Computed values

Task: estimate the GGA-PBE result for Nb4TaC5 (space group R-3m) (+3% biaxial strain parallel to (0001)).
Answer: a-axis length 3.264 Å, c lattice constant 38.01 Å, density ρ 8.703 g/cc, average nearest-neighbor distance 2.266 Å, shortest center-to-vertex distance in the C coordination polyhedron 2.261 Å and maximum distance from C to its first-shell neighbors 2.285 Å

Q: What does rev-vdW-DF2 give for NiBrI (space group R3m) (+1% biaxial strain parallel to (0001))?
A: The a-axis length is 3.835 Å, the c lattice constant is 18.23 Å, the density ρ is 5.697 g/cc, the average nearest-neighbor distance is 2.630 Å, the shortest center-to-vertex distance in the Ni coordination polyhedron is 2.603 Å and the maximum distance from Ni to its first-shell neighbors is 2.682 Å.

Task: estimate the GGA-PBE result for GaAgNi8Zr2 (space group R3m) (-3% biaxial strain parallel to (0001)).
Answer: a-axis length 4.684 Å, c lattice constant 24.21 Å, density ρ 8.982 g/cc, average nearest-neighbor distance 2.484 Å, shortest center-to-vertex distance in the Zr coordination polyhedron 2.747 Å and maximum distance from Zr to its first-shell neighbors 2.981 Å

Q: What does GGA-PBE give for Y11Ni4In9 (space group Cmmm)?
A: The a-axis length is 14.47 Å, the b-axis length is 21.72 Å and the c lattice constant is 3.646 Å.
Measurements on Y11Ni4In9 (Cmmm) find a = 14.327 Å (polycrystal, powder X-ray diffraction, on the paper's own axes).

Q: What does GGA-PBEsol give for TaK2Cl6 (space group Fm-3m) (P = 0.5 GPa)?
A: The a-axis length is 9.687 Å, the density ρ is 3.448 g/cc, the average nearest-neighbor distance is 2.617 Å, the shortest center-to-vertex distance in the Ta coordination polyhedron is 2.386 Å, the maximum distance from Ta to its first-shell neighbors is 2.386 Å and the volumetric strain is -2.875 %.
Experimentally, TaK2Cl6 (cubic K2PtCl6-type, Fm-3m) at ambient pressure has a = 9.979 Å (300 K, powder XRD). Experimentally, TaK2Cl6 (phase not stated) at ambient pressure has a density of 3.017 g/cm³.

Task: estimate the GGA-PBE result for BiNaO2 (space group R-3m).
Answer: a-axis length 3.543 Å, c lattice constant 17.22 Å, density ρ 7.026 g/cc and average nearest-neighbor distance 2.469 Å

Task: estimate the GGA-PBE result for NbTaV2O8 (space group Imm2) (under uniaxial strain of -1.6% in the [010] direction).
Answer: a-axis length 6.680 Å, b-axis length 6.583 Å, c lattice constant 6.045 Å, density ρ 6.293 g/cc, average nearest-neighbor distance 1.972 Å and shortest center-to-vertex distance in the V coordination polyhedron 1.952 Å

Task: estimate the r²SCAN result for ZrLa4Si2O12 (space group R-3) (-1.6% biaxial strain parallel to (0001)).
Answer: a-axis length 5.333 Å, c lattice constant 26.83 Å, density ρ 6.747 g/cc, average nearest-neighbor distance 1.949 Å, shortest center-to-vertex distance in the Si coordination polyhedron 1.744 Å and maximum distance from Si to its first-shell neighbors 1.851 Å

Q: What does GGA-PBE give for Ag2CuSn (space group Pmm2) (at 10 GPa)?
A: The a-axis length is 4.580 Å, the b-axis length is 5.801 Å, the c lattice constant is 4.925 Å, the density ρ is 10.10 g/cc, the average nearest-neighbor distance is 2.800 Å and the shortest center-to-vertex distance in the Ag coordination polyhedron is 2.783 Å.

Task: estimate the GGA-PBE result for Hf2GeSiO8 (space group I-4).
Answer: a-axis length 4.819 Å, c lattice constant 10.56 Å, density ρ 7.932 g/cc, average nearest-neighbor distance 1.798 Å, shortest center-to-vertex distance in the Ge coordination polyhedron 1.786 Å and maximum distance from Ge to its first-shell neighbors 1.786 Å

Task: estimate the GGA-PBE result for AlInPAs (space group P3m1).
Answer: a-axis length 4.108 Å, c lattice constant 6.807 Å, density ρ 4.134 g/cc, average nearest-neighbor distance 2.500 Å, shortest center-to-vertex distance in the P coordination polyhedron 2.470 Å and maximum distance from P to its first-shell neighbors 2.585 Å

Task: estimate the GGA-PBE result for In4Ga4P5As3 (space group Cm).
Answer: a-axis length 14.30 Å, b-axis length 8.213 Å, c lattice constant 7.145 Å, density ρ 4.709 g/cc, average nearest-neighbor distance 2.469 Å and angle β between the conventional lattice vectors a and c 110.0 deg

Task: estimate the rev-vdW-DF2 result for TiAlGeN (space group P-6m2) (-3% biaxial strain parallel to (0001)).
Answer: a-axis length 2.977 Å, c lattice constant 16.30 Å, density ρ 4.288 g/cc, average nearest-neighbor distance 2.363 Å, shortest center-to-vertex distance in the Al coordination polyhedron 2.797 Å and maximum distance from Al to its first-shell neighbors 2.977 Å

Q: What does GGA-PBE give for InCuSTe (space group I212121)?
A: The a-axis length is 5.917 Å, the b-axis length is 5.954 Å, the c lattice constant is 11.95 Å, the density ρ is 5.333 g/cc, the average nearest-neighbor distance is 2.472 Å and the shortest center-to-vertex distance in the Te coordination polyhedron is 2.631 Å.

Q: What does GGA-PBEsol give for Ni2Co2GeSi3 (space group Pm) (-4.5% biaxial strain parallel to (100))?
A: The a-axis length is 5.481 Å, the b-axis length is 3.013 Å, the c lattice constant is 5.528 Å, the density ρ is 7.135 g/cc, the average nearest-neighbor distance is 2.260 Å and the shortest center-to-vertex distance in the Si coordination polyhedron is 2.233 Å.

Q: What does GGA-PBE give for GeSiN2O (space group P21) (-1.5% biaxial strain in the (100) plane)?
A: The a-axis length is 5.438 Å, the b-axis length is 4.951 Å, the c lattice constant is 5.348 Å, the density ρ is 3.723 g/cc, the average nearest-neighbor distance is 1.702 Å and the shortest center-to-vertex distance in the Si coordination polyhedron is 1.639 Å.